Q: What does GGA-PBEsol give for K3NbO8 [I-42m] (+1% biaxial strain in the (110) plane)?
A: The atomic volume is 15.1 Å³ per atom.

Task: estimate the PET-OMat-S (machine-learned potential) result for HfZr3N4 [P-6m2].
Answer: atomic volume 12.0 Å³ per atom

Task: estimate the r²SCAN result for HfZr2TiO8 [Cm].
Answer: calculated direct band gap 3.507 eV

Task: estimate the LDA result for Al2MnNi [P4/mmm].
Answer: average DOS within approximately ±0.2 eV of the Fermi level 0.493 states/eV per atom, average v_F 4.029 10⁵ m/s, spin polarization P close to the Fermi level -25.46 % and maximum local spin moment 2.088 μB

Task: estimate the PET-OMat-S (machine-learned potential) result for zinc diselenide [P63/mmc] (remark: doubtful: it includes the strain energy of another functional's geometry).
Answer: relative energy (pyrite phase = 0) 273.0 meV atom⁻¹

Task: estimate the r²SCAN result for manganese(IV) oxide [Fd-3m] (remark: doubtful: it includes the strain energy of another functional's geometry).
Answer: heat of formation -1.93 eV atom⁻¹
As measured, MnO2 (β, P42/mnm) has a formation enthalpy of -520 kJ/mol (298.15 K).

Q: What does GGA-PBE give for CoFe [Pm-3m]?
A: The atomic volume is 11.6 Å³ per atom.
In experiments on it, the volume is 11.66 Å³/atom (diffraction).

Q: What does GGA-PBE give for WMn3O8 [C2/m] (on the lattice of CrMn3O8)?
A: The average nearest-neighbour interatomic distance is 1.883 Å and the average distance from the W site to its 6 nearest neighbors is 1.923 Å.

Q: What does GGA-PBE give for a sheet of TiSSe?
A: The work function φ is 5.47 eV.

Q: What does GW (G0W0 from PBE) give for HfSnS2Se2 [P3m1] (-1% biaxial strain in the (0001) plane)?
A: The calculated bandgap energy is 0.74 eV.

Task: estimate the GGA-PBE result for AlInGa2O6 [P-3m1].
Answer: electron band mass 0.25 m0

Task: estimate the GGA-PBEsol result for A-type yttrium sesquioxide (+2% biaxial strain in the (11-20) plane).
Answer: lowest optical-branch frequency at the BZ center (negative for an imaginary mode) 134.3 cm⁻¹ and one-third of the trace of the high-frequency dielectric tensor 4.486
Measurements on unstrained Y2O3 (Ia-3) find an electronic permittivity of 3.7 (square of refractive index).

Task: estimate the PBE+D3(BJ) result for HfSnS4 [P2/m].
Answer: minimum distance from S to its nearest neighbors 2.538 Å and distance from sulfur to the furthest atom in its first coordination sphere 2.631 Å

Task: estimate the r²SCAN result for W2MnO6 [P1].
Answer: maximum local spin moment 4.550 μB

Task: estimate the PET-MAD-S 1.6 (machine-learned potential) result for a sheet of Ge2SSe (-1% biaxial strain in its plane) (remark: doubtful: it relaxed to a cell whose proportions differ from the given one's by over 8%; without LO-TO splitting).
Answer: maximum zone-center phonon frequency (no LO-TO splitting) 332 cm⁻¹

Q: What does r²SCAN give for Al2Hf2O7 [C2/m]?
A: The heat of formation is -3.40 eV atom⁻¹.

Task: estimate the GGA-PBEsol result for In3AlAs4 [P3m1].
Answer: crystallographic density D_x 5.195 g/cm³, average nearest-neighbour interatomic distance 2.565 Å, unit-cell parameter a 4.222 Å, unit-cell edge length c 13.90 Å and first-shell ⟨d⟩ at the As site 2.589 Å

Task: estimate the LDA result for Cd6S3Se2Te [P31m] (-1.5% uniaxial strain along [1-100]).
Answer: atomic volume 26.7 Å³ per atom

Q: What does GGA-PBE give for MgZnO2 [P3m1] (+0.8% uniaxial strain along [0001])?
A: The unit-cell parameter a is 3.291 Å, the unit-cell edge length c is 15.77 Å, the crystallographic density D_x is 4.100 g/cm³, the average nearest-neighbour interatomic distance is 1.997 Å, the minimum distance from Zn to its nearest neighbors is 2.004 Å and the distance from zinc to the furthest atom in its first coordination sphere is 2.022 Å.

Q: What does WC give for La2SSe2 [P-6m2] (+2.4% biaxial strain in the (10-10) plane)?
A: The calculated bandgap energy is 1.21 eV.

Q: What does PET-MAD-S 1.6 (machine-learned potential) give for SnSi11 [C222]?
A: The atomic volume is 16.4 Å³ per atom.

Q: What does PET-OMAD-S (machine-learned potential) give for Ti3N2O3 [Cm] (-1% biaxial strain in the (010) plane)?
A: The atomic volume is 11.1 Å³ per atom.

Q: What does rigid-ion Morse (force field) give for orthorhombic perovskite strontium zirconium trioxide [Pnma] (-1% uniaxial strain along [010])?
A: The E_strain is 1.258 meV atom⁻¹ and the tension-positive uniaxial stress is -2.899 GPa.

Q: What does GGA-PBE give for CoPtIr2Si4 [Pm]?
A: The crystallographic density D_x is 11.06 g/cm³, the average nearest-neighbour interatomic distance is 2.371 Å, the unit-cell parameter a is 5.423 Å, the unit cell dimension b is 3.383 Å, the unit-cell edge length c is 6.142 Å and the interaxial angle β in the conventional cell is 90.11 degrees.